Computed values

r2SCAN+U run on cubic Sc2O3 (Ia-3) finished: ΔE_f = -3.95 eV per atom [measured: formation enthalpy = -1909 kJ/mol, or -3.957 eV/atom (C-type (bcc), 298.15 K)]
r2SCAN+U+rVV10 run on rhombohedral Bi₂NiHfO₆ (R3̄m, rhombohedral) finished: V/N = 13.7 Å³ per atom
r2SCAN+rVV10 run on monoclinic Bi₃NbO₃ (P2₁, monoclinic), without spin polarization finished: ρ_calc = 8.37 g/cm³, E_coh per atom = 4.82 eV per atom, D(E_F) = 0.195 per eV per atom
PET-MAD, harmonic, on a structure that the potential relaxed and DFT didn't run on monoclinic LaHfSbO₆ (P2₁/c, monoclinic) finished: lowest zone-center optical phonon frequency (MLIP, imaginary shown as negative) = 65 1/cm, MLIP highest zone-center phonon frequency without the non-analytical correction = 781 1/cm, phonon ω_min over cell-doubling q (ML potential, < 0 if imaginary) = 40 1/cm, largest imaginary phonon frequency from a machine-learning potential (given as negative, 0 if none) = 0 1/cm, highest phonon frequency from a machine-learned interatomic potential = 803 1/cm, average vibrational frequency calculated with a machine-learned force field = 346 1/cm
DFT-r2SCAN run on tetragonal Li₂LaFe₄As₄ (I4/mmm, tetragonal) finished: V/N = 17.2 Å³ per atom
r2SCAN+rVV10 run on monoclinic Rb₃Cr₂Se₄ (C2/c, monoclinic) finished: incompressibility = 24 GPa
DFT-r2SCAN run on cubic Mn₃AlB (Pm3̄m, cubic) finished: max. atomic moment = 2.96 μ_B, net magnetization = 1.67 T, abs(P(E_F)) = 21 %, magnetic energy difference ΔE = E_other − E_FM (lowest-energy other order) = 57.2 meV per magnetic atom
DFT-r2SCAN run on orthorhombic Ag₂Zn₂SiO₅ (Ibam, orthorhombic) finished: ΔE_f = -1.61 eV per atom
DFT-r2SCAN run on rhombohedral Nb₁₅Al₃Sn₂ (R3̄, rhombohedral) finished: ΔE_f = -0.22 eV per atom
r2SCAN+rVV10 run on La2RuZn2Si3 (Amm2) finished: incompressibility = 96 GPa
r2SCAN+U run on orthorhombic CaCr₂O₄ (Pmma, orthorhombic) finished: net magnetic moment μ = 0.00 Bohr magnetons per atom
DFT-r2SCAN run on monoclinic Sc₆Mn₃Ni₆RuGa₂(201̄) (C2/m, monoclinic) finished: surface energy σ = 1.80 J/m²
DFT-r2SCAN run on tetragonal Ti₅Fe₄Ru (P4/m, tetragonal) finished: V/N = 13.1 Å³ per atom
DFT-r2SCAN run on orthorhombic Ni₂TaSi (Pmn2₁, orthorhombic) finished: V/N = 12.5 Å³ per atom
r2SCAN+U run on SrCoO2F (P-1), no spin finished: ρ_calc = 5.14 g/cm³
r2SCAN+U run on orthorhombic TiW₂O₆ (Fdd2, orthorhombic) finished: calculated direct band gap = 0.34 eV
r2SCAN+rVV10 run on WS4 (P21) finished: net magnetic moment μ = 0.00 Bohr magnetons per atom
diffusion Monte Carlo on cohesion (with LDA's fixed nodes, against r2SCAN) run on tetragonal BaSe₃ (P4̄2₁m, tetragonal) finished: ΔE_coh (DMC − DFT) = 0.02 eV per atom
r2SCAN+rVV10 run on monoclinic ScIrS₃ (C2/m, monoclinic) finished: ρ_calc = 5.84 g/cm³, energy above the convex hull of competing phases = 58 meV atom⁻¹, E_coh per atom = 5.52 eV per atom
DFT-r2SCAN run on monoclinic SrSmCrRuO₆ (P2₁, monoclinic) (remark: 4f moments left out) finished: max. atomic moment = 2.27 μ_B, net magnetization = 0.00 T, magnetic energy difference ΔE = E_other − E_FM (lowest-energy other order) = -50 meV per magnetic atom
r2SCAN+DMFT at 600 K with a fixed double counting, paramagnetic run on tetragonal VPdZn₆ (P4/mmm, tetragonal), double counting: fixed, bands: r2scan, kelvin: 600 finished: DMFT spectral gap in the paramagnetic state = 0.0 eV, maximum single-axis long-lived local moment of the paramagnetic phase from DMFT = 1.55 μ_B, maximum root-mean-square z component of the instantaneous local moment in DMFT = 2.46 μ_B
DFT-PBEsol run on hexagonal Fe₃PdSb₄ (P6₃/mmc, hexagonal) finished: elastic shear modulus = 63 GPa, Young's modulus of elasticity = 162 GPa
DFT-r2SCAN run on monoclinic Sr₂ZnSiS₅ (P2₁, monoclinic) finished: ΔE_f = -1.58 eV per atom
r2SCAN+rVV10 run on tetragonal CsMnAs (P4/nmm, tetragonal) finished: max. atomic moment = 4.09 μ_B, net magnetization = 0.00 T, magnetic energy difference ΔE = E_other − E_FM (lowest-energy other order) = -340 meV per magnetic atom [measured: ordered moment = 4.07 μB (powder, for Mn, 10 K, neutron diffraction)]